Computed values

r2SCAN+rVV10 predicts that the (10-11) surface of COS (space group R3m) has a surface energy per unit area of 0.12 J m⁻².
r²SCAN gives Ag2CdSiS4 (space group I-42m) a mean atomic volume of 22.3 Å3/atom.
r²SCAN gives the (31-2) facet of ordered HfZnGe0.5Si0.5 (space group C2/m) a surface energy per unit area of 1.11 J m⁻².
r²SCAN predicts that the (111) surface of Rb3BiO3 (space group P213) (remark: may be polar) has a surface energy per unit area of 0.37 J m⁻².
r²SCAN gives TaNi4Pb (space group Cmcm) a mean atomic volume of 15.5 Å3/atom.
r²SCAN predicts that SrCa2Zr6N9 (space group C2/m) has a compression modulus of 196 GPa.
r2SCAN+U+rVV10 gives NiNb2O6 (space group P42/mnm) a mean atomic volume of 11.2 Å3/atom. When NiNb2O6 (Pbcn) is measured, the volume is 11.09 Å³/atom (diffraction).
r²SCAN predicts that Zr3NiSi3 (space group C2/m) has a density of 6.00 g/cm3, a ΔE vs. competing phases of -4 meV/atom, a cohesive energy per atom of 6.07 eV/atom and a total density of states (TDOS) at E_F of 0.44 per eV per atom.
DD-r2SCANH gives MgSc4Al6O16 (space group Cm) a calculated E_gap of 7.68 eV.
r²SCAN gives the (10-12) facet of BaAu2Sn (space group P63/mmc) an E_vac − E_F of 3.59 eV.
a hybrid's calculation of manganese's light (HSE06 ΔSCF on r2SCAN+U's structure, scaled to measurement) gives CaHfSiO5 (space group C2/c) a photon energy of Mn(II) emission of 1.98 eV.
r²SCAN gives the (11-20) surface of V4Mo3Tc (space group R-3m) a surface energy per unit area of 3.00 J m⁻².